DFT results

At the r²SCAN+D4 level, Ba1 La1 Na1 O6 Te1 (space group F-43m) (remark: doubtful) shows a hole effective mass (harmonic mean over directions) of 1.463 m₀.
At the LDA+SOC level, Re1 Se2 Te2 W1 (space group P3m1) (remark: doubtful: it includes the strain energy of another functional's geometry) shows a ΔE_f of -0.10 eV/atom.
According to PBE+D3(BJ), Re1 S3 Te1 V1 (space group Pmn21) has a V/N of 18.3 Å³ per atom.
At the HSE06@PBE level, Ba1 Ca1 Hf2 O6 (space group P4/mmm) shows a theoretical band-gap energy of 5.45 eV.
According to HSE06, Al2 O6 Sr1 Ti1 (space group I-42m) has a theoretical band-gap energy of 2.87 eV.
According to PET-OMAD-S+D3(BJ) (machine-learned potential), rhombohedral Bi2Se3 (space group R-3m) (+1.6% biaxial strain in the (0001) plane) has a V/N of 26.9 Å³ per atom. In experiments on unstrained Bi2Se3 (R-3m), the volume is 28.38 Å³/atom (diffraction).
According to PBEsol, wurtzite GaP ((0001) plane strained biaxially by -1.5%) has a theoretical smallest direct gap of 1.548 eV. Experimentally, GaP (P63mc) has a band gap of 2.19 eV (nanostructure, film, 10 K, photoluminescence excitation).
According to LDA, Sc5RuN6 (space group P-3m1) has an average DOS within approximately ±0.4 eV of the Fermi level of 0.284 states/eV per atom.